{"compound": "MgZnSe2", "space_group": "R3m", "system": "(11-20) surface, 8.3 Å film", "method": "PBE+D3", "electron affinity χ [eV]": 3.74}
{"compound": "LiAgCl2", "space_group": "P4/mmm", "system": "(110) surface, 8.0 Å film", "method": "HSE06@PBE", "calculated minimum direct band gap [eV]": 4.824}
{"compound": "Ir₃SnO₈", "space_group": "P2/m, No. 10", "system": "neutral tin-on-iridium antisite (Sn(Ir)) (site 2 of 2), 24-atom cell, from the pure elements", "method": "DFT (r2SCAN)", "remark": "doubtful: it includes the strain energy of another functional's geometry", "defect formation enthalpy ΔHf [eV]": -1.73}
{"compound": "GeSi2N4", "space_group": "I-42d", "system": "neutral Si vacancy, 28-atom cell, from the pure elements", "method": "MACE-MPA-0 (machine-learned potential)", "defect formation enthalpy ΔHf [eV]": 9.89}
{"compound": "orthorhombic BaCl₂", "method": "DFT (r2SCAN)", "cell length a [Å]": 7.894, "lattice constant b [Å]": 4.744, "c [Å]": 9.465, "measured": "a = 7.878, b = 4.731, c = 9.415 Å (diffraction, on the paper's own axes)"}
{"compound": "InSe", "system": "sheet", "method": "DFT (r2SCAN)", "calculated band gap [eV]": 1.95}
{"compound": "CoNiCdGe (110)", "space_group": "P4mm, No. 99", "system": "6.0 Å film", "method": "DFT-PBEsol", "density of states within about 0.2 eV of the Fermi energy [states/eV per atom]": 0.834}
{"compound": "hexagonal TaSi₂ (0001)", "system": "4.4 Å film", "method": "DFT-PBEsol", "density of states within about 0.2 eV of the Fermi energy [states/eV per atom]": 0.610}
{"compound": "Hf₅Zr", "space_group": "P6̄m2, No. 187", "method": "DFT-PBEsol", "mean atomic volume [Å³ per atom]": 21.4}
{"compound": "Sn2GeSi", "space_group": "P3m1", "method": "DFT-PBE", "bulk modulus B0 [GPa]": 46}
{"compound": "ordered Ga₀.₅Al₁.₅O₃", "space_group": "R3, No. 146", "system": "lead-for-gallium substitution (Pb(Ga)), 1 in 4", "method": "DFT-PBEsol", "total spin magnetic moment of the cell [Bohr magnetons]": 0.977, "highest spin moment of any atom [Bohr magnetons]": 0.265}
{"compound": "B4 MgO (101̄0)", "system": "17.2 Å film", "method": "SevenNet-l3i5 (machine-learned potential)", "surface energy σ [J m-2]": 1.25, "measured": "MgO (Fm-3m): surface energy 1.2 J/m² (single crystal, solid-vapour)"}
{"compound": "SnO", "space_group": "Pmn2₁, No. 31", "system": "isolated sheet, 2 layers", "method": "rVV10", "cleavage energy Ecl [J m-2]": 0.42}
{"compound": "HfWN₂ (112̄0)", "space_group": "P6̄m2, No. 187", "system": "5.8 Å film", "method": "revPBE", "density of states within about 0.2 eV of the Fermi energy [states/eV per atom]": 0.645}
{"compound": "CrCS", "space_group": "Pmn21", "system": "(100) surface, 5.8 Å film", "method": "DFT-PBEsol", "remark": "doubtful: the cells may differ in a second way, such as a distortion that only some of them made, so their differences needn't come from the stated change", "density of states within about 0.2 eV of the Fermi energy [states/eV per atom]": 0.321, "spin polarisation in the vicinity of the Fermi level [%]": 44.67, "highest spin moment of any atom [Bohr magnetons]": 1.409}
{"compound": "ZnSnPAs", "space_group": "R3m, No. 160", "method": "DFT-PBE", "cell length a [Å]": 4.134, "c [Å]": 20.05, "mass density [g/cc]": 4.869, "mean nearest-neighbor separation [Å]": 2.488, "minimum distance between any two atoms [Å]": 2.444}
{"compound": "ordered Cd₀.₅Zn₀.₅SnO₃", "space_group": "R3, No. 146", "system": "neutral cadmium vacancy defect (v(Cd)), 40-atom cell", "method": "DFT-PBE", "total spin magnetic moment of the cell [Bohr magnetons]": 2.001, "highest spin moment of any atom [Bohr magnetons]": 0.186}
{"compound": "ordered Hf₀.₅Zr₀.₅S₂ (010)", "space_group": "P2₁/m, No. 11", "system": "7.5 Å film", "method": "hybrid DFT (HSE06)", "electron affinity χ [eV]": 4.06}
{"compound": "CoNiO₄", "space_group": "P2/m, No. 10", "system": "isolated sheet, 2 layers", "method": "PBE+D3(BJ)", "cleavage energy Ecl [J m-2]": 0.35}
{"compound": "zinc-blende AlP (110)", "system": "5.8 Å film", "method": "DFT-PBEsol", "electron affinity χ [eV]": 5.26}
{"compound": "B2 HfCo", "space_group": "Pm-3m", "system": "(110) surface, 11.0 Å film", "method": "PET-OMat-S (machine-learned potential)", "remark": "not the ground state", "surface energy σ [J m-2]": 1.52}
{"compound": "Cs2ZrF6", "space_group": "P-3m1", "system": "(10-10) surface, 21.4 Å film", "method": "HSE06@PBE", "calculated minimum direct band gap [eV]": 8.514}
{"compound": "ZrSnS₂Se₂", "space_group": "P3m1, No. 156", "system": "arsenic-for-sulfur substitution (As(S)) (next to 3 Sn), 1 in 8", "method": "DFT (LDA)", "remark": "doubtful: it includes the strain energy of another functional's geometry", "substitution energy [eV]": 1.83}
{"compound": "ScIn₃O₆", "space_group": "R3, No. 146", "system": "neutral interstitial indium (Inᵢ), 30-atom cell", "method": "DFT-PBE", "maximum host-atom displacement [Å]": 1.879}
{"compound": "rock-salt ZrN (001)", "space_group": "Fm3̄m, No. 225", "system": "20.5 Å film", "method": "DFT (r2SCAN)", "density of states within about 0.2 eV of the Fermi energy [states/eV per atom]": 0.334}
{"compound": "TaW₂Si₆", "space_group": "C2/m, No. 12", "method": "DFT-PBE", "density of states within about 0.4 eV of the Fermi energy [states/eV per atom]": 0.228}
{"compound": "MgZn2O3", "space_group": "P3m1", "system": "La substituting for Mg (site 1 of 2), 1 in 6", "method": "DFT-PBEsol", "substitution energy [eV]": 0.24}
{"compound": "LiCrF₄", "space_group": "P2/m, No. 10", "method": "DFT (r2SCAN)", "highest spin moment of any atom [Bohr magnetons]": 2.365}
{"compound": "ordered Hf₀.₅Zr₀.₅Zn (110)", "space_group": "P4mm, No. 99", "system": "6.5 Å film", "method": "DFT-PBE", "work function Φ [eV]": 3.78}
{"compound": "LiNO₃", "space_group": "R3̄c, No. 167", "system": "neutral lithium vacancy defect (v(Li)), 30-atom cell", "method": "DFT-PBE", "total spin magnetic moment of the cell [Bohr magnetons]": 1, "highest spin moment of any atom [Bohr magnetons]": 0.039}
{"compound": "orthorhombic tridymite (SiO₂)", "space_group": "C222₁, No. 20", "system": "(110) surface, 4.3 Å film", "method": "HSE06@PBE", "valence band maximum below the vacuum level [eV]": 9.73, "measured": "SiO2 (amorphous): ionisation energy 9.4 eV"}
{"compound": "Ta₃CN₂", "space_group": "R32, No. 155", "method": "MACE-MPA-0 (machine-learned potential)", "highest Γ-point phonon frequency of the simulation cell [1/cm]": 477.4, "energy relative to the composition-weighted average of TaN and TaC in their P6̄m2 forms [meV atom⁻¹]": 41.42}